Calculated properties

Q: What does HSE06 give for neodymium scandate (Pnma, No. 62)?
A: The formation energy is -3.63 eV/atom.

Task: estimate the vdW-DF-cx result for half-Heusler titanium cobalt antimonide (F-43m, No. 216).
Answer: bulk modulus B0 155 GPa

When Sr2CaWO6 (P21/c) is measured, the volume is 13.84 Å³/atom (293 K, diffraction).
Task: estimate the optB86b-vdW result for Sr2CaWO6 (P21/c).
Answer: atomic volume 13.9 A^3/atom

Task: estimate the HSE06 result for L12 Pd3La (Pm-3m, No. 221).
Answer: formation energy -0.98 eV/atom

Task: estimate the PBE+U result for the calcium aluminum tungsten oxide Ca4Al6WO16 (I-43m, No. 217).
Answer: polycrystalline shear modulus G 34.3 GPa, isotropic modulus of elasticity E 90.3 GPa, isotropic Poisson's ratio 0.316, c11 106 GPa, c12 69.3 GPa and c13 69.3 GPa

Measurements on AlNb2C (P63/mmc) find a = 3.107, c = 13.888 Å (polycrystal, aluminium-poor samples).
Task: estimate the PBEsol result for AlNb2C MAX phase (P6_3/mmc, No. 194).
Answer: unit cell dimension a 3.092 Å and lattice parameter c 13.846 Å

Measurements on Na3Si17 (Fd-3m) find a = 14.712 Å (clathrate-II, 300 K, synchrotron powder XRD).
Q: What does HSEsol give for type-II clathrate Na3Si17?
A: The unit cell dimension a is 14.636 Å.

Q: What does B3LYP give for cuprous chromite (R-3m, No. 166) (remark: in its own antiferromagnetic order)?
A: The total magnetic moment per atom is 0.00 Bohr magnetons per atom.